{"formula": "2H-aluminum phosphide", "xc": "CHGNet 0.3.0+D3(BJ) (machine-learned potential)", "mean atomic volume [Å3/atom]": 20.1}
{"formula": "K2PtCl6-type rubidium hexachlorotellurate", "case": "(1 1 1) surface, 6.1 Å thick", "xc": "PBE", "ionisation energy [eV]": 6.23}
{"formula": "monoclinic GeSi4C5", "sg": "Cm, #8", "xc": "PBE", "a-axis lattice constant [Å]": 10.39, "unit cell dimension b [Å]": 3.136, "c-axis lattice parameter [Å]": 7.674}
{"formula": "wurtzite GaAs", "sg": "P63mc", "case": "(11-20) surface, 4.0 Å film", "xc": "r²SCAN", "remark": "doubtful: it includes the strain energy of another functional's geometry", "surface energy per unit area [J m-2]": 0.53, "measured": "GaAs (F-43m): surface energy 0.76 J/m² (single crystal, (110) face, double cantilever beam)"}
{"formula": "orthorhombic GaAl2P3", "sg": "Imm2, #44", "case": "(0 1 0) surface, 17.4 Å thick", "xc": "PBEsol", "conduction band minimum below the vacuum level [eV]": 4.49}
{"formula": "Ag2CuSn", "sg": "Pmn21", "case": "(100) surface, 4.6 Å film", "xc": "PBEsol", "work function φ [eV]": 4.44}
{"formula": "trigonal TiHfNbC3", "sg": "P3m1, #156", "case": "neutral Nb_Hf defect, pure-element reservoirs, 24-atom supercell", "xc": "PBE", "remark": "doubtful: it includes the strain energy of another functional's geometry", "formation enthalpy [eV]": 0.52}
{"formula": "cubic Zn4TeS3", "sg": "P-43m, #215", "case": "I_Te defect, 1-in-4 replacement", "xc": "PBE", "energy of substitution [eV]": 0.92}
{"formula": "Sc3Al2InN6", "sg": "Cm", "xc": "vdW-DF-cx", "remark": "doubtful: it includes the strain energy of another functional's geometry", "mixing energy relative to ScInN2 and ScAlN2 in the Cm structure [meV per atom]": 66.86}
{"formula": "trigonal MgZn3S4", "sg": "P3m1, #156", "case": "(11-20) surface, 7.7 Å thick", "xc": "HSE06@PBE", "calculated E_g (direct) [eV]": 4.019, "measured": "Zn0.75Mg0.25S (alloy, P63mc): band gap 3.95 eV (film, 300 K, optical transmission)"}
{"formula": "HfTiGe2Si2", "sg": "C2", "case": "(100) surface, 4.3 Å film", "xc": "PBE", "DOS within ~0.2 eV of E_F [states/eV per atom]": 0.622}
{"formula": "rock salt titanium nitride", "case": "(1 1 0) surface, 9.0 Å thick", "xc": "PBE", "surface energy per unit area [J m-2]": 2.60}
{"formula": "monoclinic SnGe2STe2", "sg": "Cm, #8", "case": "(0 1 0) surface, 8.4 Å thick", "xc": "LDA", "calculated electronic band gap [eV]": 0.79}
{"formula": "rhombohedral IrAl3", "sg": "R-3m, #166", "case": "(11-20) surface, 5.8 Å thick", "xc": "r²SCAN", "average distance from each atom to its closest neighbor [Å]": 2.549, "slab thickness between the outermost nuclei [Å]": 4.373, "shortest interatomic distance [Å]": 2.446}
{"formula": "trigonal Sr2H3I", "sg": "P-3m1, #164", "xc": "HSE06", "calculated E_g (direct) [eV]": 3.552}
{"formula": "tetragonal VAuZn2", "sg": "P4/mmm, #123", "case": "(1 1 0) surface, 7.7 Å thick", "xc": "PBEsol", "calculated electronic band gap [eV]": 0.00}